Calculated properties

TaS2 (tantalum disulfide), nanosheet, ε_biax = +1.6% in plane | PW91 | mean density of states in a window of roughly ±0.2 eV centred on EF 0.766 states/eV per atom
zinc-blende cadmium sulfide (F-43m) | PET-OMAD-S (machine-learned potential) (remark: without LO-TO splitting) | top zone-centre optical mode 232 cm⁻¹; vs experiment: CdS (F-43m): highest zone-centre phonon 246 cm⁻¹ (film, 4.1 nm, 100 K, in situ resonant Raman)
Ga3Al2BN6 (Cm), pressurized to 2 GPa | HSE06@PBE | theoretical energy band gap 4.46 eV
cubic perovskite potassium nickel trifluoride (Pm-3m) | PBEsol+U (remark: not the ground state) | maximum atom-resolved spin moment 1.799 Bohr magnetons; vs experiment: ordered moment 2.2 μB (cubic, for Ni, 4.2 K)
Cu2O (cuprous oxide) (Pn-3m) | LDA | electron effective mass m* 0.95 m_0; vs experiment: electron mass 0.99 m_e
ordered In0.2Ga0.8As0.4Sb0.6 (R3m) | PBEsol | lattice constant a 4.260 Å | unit-cell edge length c 52.16 Å | theoretical density 5.524 g/cm³ | average nearest-neighbor distance 2.549 Å | smallest first-neighbour distance of indium 2.623 Å | first-shell In bond distance (max.) 2.820 Å
CaGa4 (I4/mmm) | PET-OMAD-S (machine-learned potential) | cell volume per atom 19.6 A^3/atom
CoAuSn8 (C222) | PBE | theoretical density 8.162 g/cm³ | average nearest-neighbor distance 2.729 Å | lattice constant a 6.526 Å | cell length b 11.54 Å | unit-cell edge length c 6.513 Å | average Co-site bond length (8 nearest neighbors) 2.710 Å
ordered ReS1.25Se0.75 (Pm) | PBE+D3(BJ) | mean density of states in a window of roughly ±0.4 eV centred on EF 0.292 states/eV per atom
Sc3In2AlN6 (P3m1) | CHGNet 0.3.0+D3(BJ) (machine-learned potential) | cell volume per atom 11.1 A^3/atom
PtSi (platinum silicide) (P2_13) | PBE | theoretical density 12.20 g/cm³ | average nearest-neighbor distance 2.462 Å | lattice constant a 4.952 Å | average Pt-site bond length (7 nearest neighbors) 2.638 Å; vs experiment: PtSi (orthorhombic, Pnma): density 12.4 g/cm³ (298 K)
ordered K0.5Na0.5MgAs (P4mm) | PET-OMAD-S (machine-learned potential) | K0 30 GPa
ordered CdS0.5Te0.5 (P-4m2) | PET-OMat-S (machine-learned potential) (remark: without LO-TO splitting) | top zone-centre optical mode 221 cm⁻¹
Pd4GeSn (P-6m2), at 7.5 GPa | LAK | cell volume per atom 16.1 A^3/atom
Ge3SSe2 (P-3m1) | MACE-MPA-0 (machine-learned potential) | single-crystal elastic constant C44 53.00 GPa | Voigt-Reuss-Hill Poisson ratio ν_VRH 0.281 | vL (polycrystal) 4.568 km/s | transverse elastic wave velocity in the polycrystal 2.520 km/s | θD from elastic constants 299.1 K
TaTi2VO8 (Pmmm) | BLYP | net magnetization 0.15 μ_B/atom